optB88-vdW gives ZrCuGe2 (P4/nmm) a DOS near EF (about ±0.2 eV) of 0.432 states/eV per atom.

GGA-PBEsol predicts that Hf₂CoCuGe₂ (hafnium cobalt copper germanide) (P3m1, no. 156) has a second-order elastic constant C33 of 233.9 GPa, a second-order elastic constant C44 of 104.3 GPa, a polycrystalline Poisson's ratio ν (Hill average) of 0.260, a polycrystalline longitudinal sound velocity of 4.984 km s⁻¹, a polycrystalline shear wave velocity of 2.839 km s⁻¹ and a Debye temperature ΘD from the average sound velocity of 377.8 K.

r²SCAN gives Cs4TeSe (P4/mmm) a formation enthalpy of -1.3 eV atom⁻¹.

optB86b-vdW gives CaRuZn intermetallic (Imma, no. 74) a V/N of 18 A^3/atom.

r2SCAN+SOC predicts that La₃Y₃In₂GaGe₃ (C2, no. 5) has a V/N of 27 A^3/atom.

r2SCANh gives In₄As₂NP (Cm, no. 8) (at 0.5 GPa) a calculated energy band gap of 0.2 eV.

SevenNet-0 (machine-learned potential) predicts that Mg₂CdTe₃ (magnesium cadmium telluride) (Cc, no. 9) has a formation enthalpy of -0.8 eV atom⁻¹.

HSE gives zinc-blende AlP (F-43m) (-2.4% biaxial strain in the (111) plane, other dimensions held) a calculated energy band gap of 2.2 eV. When unstrained AlP (F-43m) is measured, the band gap is 2.43 eV.

PET-OMAD-S+D3(BJ) (machine-learned potential) gives BaSr₂CaSe₄ (barium strontium calcium selenide) (P2/m, no. 10) a V/N of 29 A^3/atom.

GGA-PBEsol gives Mn₅As (manganese arsenide) (Cmmm, no. 65) (remark: doubtful) a formation enthalpy of -0.1 eV atom⁻¹.

PET-OMat-S (machine-learned potential) gives GaInNAs (Pmn2₁, no. 31) (-3% biaxial strain in the (001) plane, other dimensions held) a strain energy Es of 21.55 meV atom⁻¹ and a mean in-plane stress σ∥ (positive = tensile) of -6.319 GPa.

HSE gives Cs₂K₂Mg₄Bi₃Sb (I4mm, no. 107) (remark: without LO-TO splitting) a maximum zone-center phonon frequency (no LO-TO splitting) of 258 cm-1.

HSE predicts that BaCoPtP₂ (barium cobalt platinum phosphide) (I4̄m2, no. 119) has a V/N of 20 A^3/atom.

GGA-PBEsol gives Li₂CdGeSe₄ (I4̄2m, no. 121) a V/N of 21 A^3/atom.

MACE-MPA-0 (machine-learned potential) gives BaSr₃Sn₂S₈ (barium strontium tin sulfide) (C2, no. 5) a polycrystalline shear wave velocity of 2.076 km s⁻¹ and a Debye temperature ΘD from the average sound velocity of 224.0 K.

LDA predicts that Nb₂Ru intermetallic (I4/mcm, no. 140) (remark: without LO-TO splitting) has a maximum zone-center phonon frequency (no LO-TO splitting) of 280 cm-1.

r²SCAN predicts that CaIrGaZn intermetallic (R3m, no. 160) has a calculated energy band gap of 0.0 eV.

r²SCAN predicts that Li₃TaSe₄ (lithium tantalum selenide) (P4̄3m, no. 215) (remark: doubtful: two programs disagree under PBEsol) has an average lattice thermal conductivity at 300 K of 1.248 W/m-K and a directionally averaged lattice thermal conductivity at 300 K without isotope scattering of 1.266 W/m-K.

r²SCAN predicts that In₄GaP₃As₂ (R3m, no. 160) (remark: without LO-TO splitting) has a maximum zone-center phonon frequency (no LO-TO splitting) of 336 cm-1.

PET-OMAD-S (machine-learned potential) predicts that Ca₂MgY intermetallic (P4mm, no. 99) has a polycrystalline shear modulus in the Voigt-Reuss-Hill approximation of 12.42 GPa, a polycrystalline Young's modulus (Hill) of 31.87 GPa, a second-order elastic constant C11 of 40.18 GPa, a second-order elastic constant C12 of 11.54 GPa, a second-order elastic constant C13 of 22.18 GPa and a second-order elastic constant C33 of 28.68 GPa.

AK13 gives Rb₂MgICl₃ (Immm, no. 71) an orientationally averaged electronic relative permittivity εr,∞ of 2.295 and a static refractive index n(0) averaged over directions of 1.515.

GGA-PBEsol predicts that Ag3PSe4 (P-43m) has a polycrystalline Poisson's ratio ν (Hill average) of 0.409, a polycrystalline longitudinal sound velocity of 3.555 km s⁻¹, a polycrystalline shear wave velocity of 1.394 km s⁻¹ and a Debye temperature ΘD from the average sound velocity of 162.4 K.

WC gives gallium sesquiselenide (Ga₂Se₃) (I4₁md, no. 109) a V/N of 28 A^3/atom. As measured, Ga2Se3 (Cc) has a volume of 24.56 Å³/atom (diffraction).

rVV10 gives alpha-diarsenic triselenide (+2.25% biaxial strain in the (010) plane) a strain energy Es of 5.383 meV atom⁻¹ and a mean in-plane stress σ∥ (positive = tensile) of 1.385 GPa.

PET-OMAD-S (machine-learned potential) gives BaCaCu intermetallic (I4mm, no. 107) a second-order elastic constant C44 of 9.72 GPa, a polycrystalline Poisson's ratio ν (Hill average) of 0.276, a polycrystalline longitudinal sound velocity of 2.950 km s⁻¹, a polycrystalline shear wave velocity of 1.640 km s⁻¹ and a Debye temperature ΘD from the average sound velocity of 171.5 K.

r²SCAN gives BaTiO3 (Amm2) (+3% shear strain between [010] and [001]) (remark: without LO-TO splitting) a maximum zone-center phonon frequency (no LO-TO splitting) of 554 cm-1. Measurements on unstrained BaTiO3 (Amm2) find a highest zone-centre phonon of 532 cm⁻¹ (Raman scattering).

GGA-PBEsol predicts that ScCoC₂ (scandium cobalt carbide) (P4/nmm, no. 129) has a ρ(300 K) of 13 μΩ-cm.

HSE predicts that Fe₇Pt intermetallic (Im3̄m, no. 229) (on the lattice of Fe7Ni) has a calculated energy band gap of 0.0 eV.

LDA gives Li₂TlAsTe₄ (I4̄2m, no. 121) (remark: doubtful: it relaxed to a cell whose proportions differ from the given one's by over 8%) a DOS near EF (about ±0.2 eV) of 0.171 states/eV per atom, a second-order elastic constant C11 of 49.28 GPa, a second-order elastic constant C12 of 30.66 GPa, a second-order elastic constant C13 of 19.23 GPa, a second-order elastic constant C33 of 34.17 GPa and a second-order elastic constant C44 of -1.96 GPa.

GGA-PBEsol gives TlHPbF6 (P1) an electron band mass of 0.75 m0.

PET-OMAD-S (machine-learned potential) gives SrCaHf2N4 (P4mm) a formation enthalpy of -1.5 eV atom⁻¹.

SevenNet-0 (machine-learned potential) predicts that Ba2Cu3Ag (Cm) has a maximum zone-centre phonon frequency ω_max of the modelled cell of 164.2 cm-1 and a ΔE_mix vs. P6/mmm BaAg₂ and P6/mmm BaCu₂ of 16.56 meV atom⁻¹.